We ran r2SCAN on Ca2YbSbO6 [Pc, No. 7] and found that its volume is 12.9 Å³ per atom. When RuRhSn4 [I4/mcm, No. 140] is calculated with r2SCAN, the volume is 19.8 Å³ per atom. When SrCoIrO6 [P312, No. 149] is calculated with r2SCAN+U, the volume is 13.1 Å³ per atom. We ran r2SCAN on Ta6W3Ru [P21/m, No. 11] and found that its volume is 16.8 Å³ per atom. We ran r2SCAN+rVV10 on Cs3ICl2 [P-3m1, No. 164] and found that its volume is 45.9 Å³ per atom. We ran r2SCAN on Tb2Te4O11 [C2/c] and found that its volume is 14.6 Å³ per atom. In the lab, Tb2Te4O11 (C2/c) shows a volume of 14.54 Å³/atom (diffraction). When TaNiB [Pnma, No. 62] is calculated with r2SCAN, the volume is 10.8 Å³ per atom. We ran r2SCAN on WMoPt2 [Pmm2, No. 25] and found that its volume is 15.2 Å³ per atom. We ran r2SCAN+rVV10 on C15H16ClCuN3O2 [P-1, No. 2] and found that its volume is 9.4 Å³ per atom. When CaMg4Ag2 [P42/mnm] is calculated with r2SCAN, the volume is 22.7 Å³ per atom. We ran r2SCAN on Na4BaCu3F12 [Im-3, No. 204] and found that its volume is 12.9 Å³ per atom. We ran r2SCAN on PtAu15 [P-6m2] and found that its volume is 17.4 Å³ per atom. We ran r2SCAN on RhPdSi2 [Pmc21, No. 26] and found that its volume is 14.2 Å³ per atom. When VFe2AlB4 [Pmmm, No. 47] is calculated with r2SCAN, the volume is 8.6 Å³ per atom. When ScGa6Al [P4/mmm] is calculated with r2SCAN, the volume is 17.1 Å³ per atom. We ran r2SCAN on BiAlRhO6 [P-31c, No. 163] and found that its volume is 11.0 Å³ per atom.